| Compound | Symmetry | Functional | Remark | Computed band-gap energy [eV] | expt. |
|---|---|---|---|---|---|
| Ba₅Ta₄O₁₅ | P3̄m1 | hybrid DFT (HSE06) | - | 4.64 | band gap 4.5 eV (powder, diffuse reflectance) |
| δ-Y₂S₃ | - | r²SCAN+rVV10 | - | 1.82 | band gap 2.58 eV (monoclinic) |
| Zn₂MoO₄(TeO₃) | P2₁ | MS2 | - | 3.59 | - |
| CsDyZnTe₃ | Cmcm | BLYP | 4f levels left out | 1.44 | band gap 2.12 eV (orthorhombic, approximate) |